Computed values

We ran DFT (PBE) on Ba₂MgBr₆ (P3̄m1, #164) and found that its average volume per atom is 35.2 Å3/atom.
When LuNi₂B₂Ge (I4/mmm, #139) is calculated with DFT (PBEsol), the average volume per atom is 12.6 Å3/atom.
We ran DFT (LDA) on LaCuO₃ (Pm3̄m, #221) (started as Pm-3m) and found that its average volume per atom is 11.0 Å3/atom. Experimentally, LaCuO3 (P4/mmm) has a volume of 11.59 Å³/atom (diffraction).
When Ge₃SiO₈ (C2/m, #12) (-2.4% uniaxial strain along [100]) is calculated with rigid-ion Morse (force field), the average volume per atom is 9.0 Å3/atom.
When Mg₂GaVP₄ (I4̄, #82) (+2% biaxial strain in the (100) plane) is calculated with r2SCAN+D3(BJ)-ATM, the average volume per atom is 22.1 Å3/atom.
We ran EAM (force field) on TiW (Cmmm, #65) (+1% biaxial strain in the (001) plane) and found that its average volume per atom is 17.0 Å3/atom.
We ran PET-MAD-S 1.6 (machine-learned potential) on TiO₂-B (-1.5% uniaxial strain along [010]) and found that its average volume per atom is 11.8 Å3/atom. As measured, unstrained TiO2 (P42/mnm) has a volume of 10.39 Å³/atom (diffraction).
When Mn₂P (P6̄2m, #189) (spins ferromagnetic) is calculated with DFT (LDA) (remark: doubtful: it relaxed to a cell whose proportions differ from the given one's by over 8%), the average volume per atom is 10.7 Å3/atom. Experimentally, Mn2P (P-62m) has a volume of 12.26 Å³/atom (diffraction).
We ran DFT (PBE) on InGaNAs (P3m1, #156) and found that its average volume per atom is 19.8 Å3/atom.
When TiNiGe2Si2 (C2) (at 5 GPa) is calculated with DFT (PBEsol), the average volume per atom is 13.6 Å3/atom.
We ran DFT (PBEsol) on RuAl₂ (I4/mmm, #139) and found that its average volume per atom is 13.7 Å3/atom.
When HfZrCN (Cm) (+1.6% uniaxial strain along [100]) is calculated with DFT (LDA), the average volume per atom is 11.9 Å3/atom.
When HfTaNbC₃ (P3m1, #156) (-2% uniaxial strain along [0001]) is calculated with DFT (PBE), the average volume per atom is 11.5 Å3/atom.
We ran PBE+D3(BJ) on MoReS3Se (P3m1) (-1.5% biaxial strain in the (0001) plane) and found that its average volume per atom is 17.2 Å3/atom.
We ran DFT (PBE) on Zn3P2O8 (C2/c) (+1.6% uniaxial strain along [010]) and found that its average volume per atom is 13.8 Å3/atom. Measurements on unstrained Zn3P2O8 (C2/c) find a volume of 12.80 Å³/atom (diffraction).
We ran DFT (PBE) on LaIn₂Sn (P4/mmm, #123) and found that its average volume per atom is 27.7 Å3/atom.
When HgTe (F-43m) is calculated with DFT (LDA), the average volume per atom is 33.6 Å3/atom. Measurements on HgTe (F-43m) find a volume of 33.50 Å³/atom (diffraction).
We ran DFT (r2SCAN) on rutile SnO₂ (P4₂/mnm, #136) and found that its average volume per atom is 12.1 Å3/atom. Experiment gives it a volume of 11.92 Å³/atom (diffraction).
When Hf4TiCN4 (R3m) (-1.5% biaxial strain in the (0001) plane) is calculated with DFT (PBEsol), the average volume per atom is 10.9 Å3/atom.
When GeSi₇ (R3m, #160) (+1% biaxial strain in the (0001) plane) is calculated with DFT (LDA), the average volume per atom is 20.4 Å3/atom.
When TaP (Fm3̄m, #225) is calculated with MACE-MPA-0 (machine-learned potential), the average volume per atom is 14.8 Å3/atom.
When VMoCSi (P3m1, #156) is calculated with DFT (PBEsol), the average volume per atom is 11.7 Å3/atom.
We ran MACE-MPA-0 (machine-learned potential) on Si₄CGe₃ (Amm2, #38) and found that its average volume per atom is 18.5 Å3/atom.
When PdIr3Ge2Si2 (Pm) is calculated with DFT (r2SCAN), the average volume per atom is 15.1 Å3/atom.
We ran DFT (LDA) on SnGeO₂ (P4/nmm, #129) and found that its average volume per atom is 15.1 Å3/atom.
We ran DFT (PBE) on HfTi₃O₈ (Pmmm, #47) and found that its average volume per atom is 9.8 Å3/atom.
When ZrSi₂NbN₄ (Cmmm, #65) is calculated with PET-MAD-S 1.6 (machine-learned potential), the average volume per atom is 10.7 Å3/atom.
We ran MACE-MPA-0 (machine-learned potential) on Sr₂HfTiO₆ (P4/m, #83) and found that its average volume per atom is 13.1 Å3/atom.
When γ-Ca₂SiO₄ is calculated with rigid-ion Morse (force field), the average volume per atom is 13.9 Å3/atom. In experiments on Ca2SiO4 (Pnma), the volume is 13.81 Å³/atom (diffraction).
We ran DFT (PBEsol) on zinc blende GaP and found that its average volume per atom is 20.1 Å3/atom. Measurements on GaP (F-43m) find a volume of 20.24 Å³/atom (diffraction).
We ran PW91 on HfTiSi₄ (Amm2, #38) (+3% biaxial strain in the (001) plane) and found that its average volume per atom is 16.1 Å3/atom.
We ran PBE+D3(BJ) on ReVS₄ (P6̄m2, #187) and found that its average volume per atom is 16.2 Å3/atom.